First-principles data

Mg4ScNbO8 in I-4; DFT-LDA; computed VBM–CBM gap: 3.38 eV
cubic Pt7Cu in Fm-3m, +0.5% uniaxial strain along [110]; GFN1-xTB (tight binding); mean atomic volume: 16.8 Å3/atom; vs measured: unstrained Pt7Cu (Fm-3m): volume 14.77 Å³/atom (diffraction)
PbZrO3 in Pm-3m, on the lattice of PbTiO3; r²SCAN; orientationally averaged effective hole mass (harmonic average): 0.406 m₀
Be2Cd4SeTe5 in Pmm2; GGA-PBEsol; average electron effective mass: 0.12 m₀
monoclinic ordered Cd0.5Zn0.5S in Cm; GGA-PBEsol; computed VBM–CBM gap: 1.44 eV
NaYBi6 in P4/mmm; DFT-LDA; formation energy: -0.29 eV atom⁻¹
PtNi3 in Pmmm, +2.4% uniaxial strain along [010], other dimensions held; WC; near-Fermi-level density of states (DOS, window half-width ≈ 0.2 eV): 1.604 states/eV per atom; DOS spin polarization near E_F: -73.66 %; largest single-site spin moment (m_max): 0.707 Bohr magnetons
cubic Co4WNb in F-43m, -0.75% uniaxial strain along [110]; GGA-PBEsol; near-Fermi-level density of states (DOS, window half-width ≈ 0.2 eV): 1.678 states/eV per atom; DOS spin polarization near E_F: -6.37 %; largest single-site spin moment (m_max): 0.177 Bohr magnetons; strain energy E_s: 0.762 meV per atom; uniaxial tensile stress (negative in compression): -2.636 GPa
orthorhombic NiPtGe2 in Pmc2_1; WC; near-Fermi-level density of states (DOS, window half-width ≈ 0.2 eV): 0.284 states/eV per atom
orthorhombic ordered Mg0.5Zn0.5O in Pmc2_1; rigid-ion Morse (force field); lowest zone-centre optic mode frequency (negative when imaginary): 96.36 cm-1
Ba3Zr2S7 in I4/mmm, -0.8% biaxial strain in the (001) plane; HSEsol; computed direct band gap: 1.502 eV; vs measured: unstrained Ba3Zr2S7 (P42/mnm): band gap 1.28 eV (single crystal, 295 K, photoluminescence peak)
Zr4SSe6Te in P3m1, -0.5% biaxial strain in the (0001) plane; PBE+D3(BJ); unit cell dimension a: 3.713 angstrom; unit cell dimension c: 24.41 angstrom; density ρ: 5.687 g/cm3; average nearest-neighbor distance ⟨d_NN⟩: 2.676 angstrom; shortest bond length from S to its first coordination sphere: 2.556 angstrom; first-shell S bond distance (max.): 2.556 angstrom
tetragonal WVO5 in I4mm; GGA-PBE; mean atomic volume: 16.7 Å3/atom
CuAu-ordered GaAs0.5Sb0.5; DFT-LDA; lowest zone-centre optic mode frequency (negative when imaginary): 59.88 cm-1
monoclinic HfSiC2 in Cm, +2.25% shear strain between [010] and [100]; PET-OMAD-S (machine-learned potential); strain energy E_s: 1.373 meV per atom; shear stress component: 1.454 GPa
orthorhombic W3V2Ta in Cmmm, +0.75% uniaxial strain along [100]; DFT-LDA; mean atomic volume: 14.8 Å3/atom